With PET-OMat-S+D3(BJ) (machine-learned potential), we obtain for orthorhombic silicon disulfide (Ibam, no. 72) a V/N of 23.8 Å3/atom. Experimentally, it has a volume of 24.65 Å³/atom (diffraction).
Calculations on BaCO3 (R3m) (-1% biaxial strain in the (0001) plane) with HSE06 hybrid DFT yield a V/N of 15.2 Å3/atom. Experiment gives unstrained BaCO3 (Pnma) a volume of 15.19 Å³/atom (diffraction).